Calculations on YSc2Ga2 (P4/mbm) with r2SCAN yield a formation energy of -0.54 eV per atom.
With r2SCAN, we obtain for LaPdAgSi2 (I-4m2) a formation energy of -0.71 eV per atom.
With r2SCAN+rVV10, we obtain for ZrTe2 (R-3m) a formation energy of -1.04 eV per atom. Experiment gives ZrTe2 (P-3m1) a formation enthalpy of -294.1 kJ/mol (powder, 298.15 K, fluorine combustion calorimetry).
Calculations on Sc3Mg2Ru (P4/mmm) with r2SCAN yield a formation energy of -0.30 eV per atom.
Calculations on ordered Hf0.5Zr0.5Ga3 (P4/mmm) with r2SCAN yield a formation energy of -0.42 eV per atom.
Calculations on Cm2CBr2 (P-3m1) with r2SCAN+rVV10 yield a formation energy of -1.32 eV per atom.
Calculations on CaSn (Cmcm) with r2SCAN yield a formation energy of -0.75 eV per atom. When it is measured, the formation enthalpy is -38 kcal/mol (298 K).
Calculations on MnRuAl2 (P4/mmm) with r2SCAN yield a formation energy of -0.57 eV per atom.
Calculations on CaAg7Al5 (Imm2) with r2SCAN yield a formation energy of -0.17 eV per atom.
With r2SCAN, we obtain for AlAs (P4_2/mnm) a formation energy of -0.55 eV per atom. Measurements on AlAs (F-43m) find a formation enthalpy of -27 kcal/mol.
Calculations on Y2AgIn (P4/mmm) with r2SCAN yield a formation energy of -0.48 eV per atom.
Calculations on FrNa2Bi (Pmmn) with r2SCAN+rVV10 yield a formation energy of -0.48 eV per atom.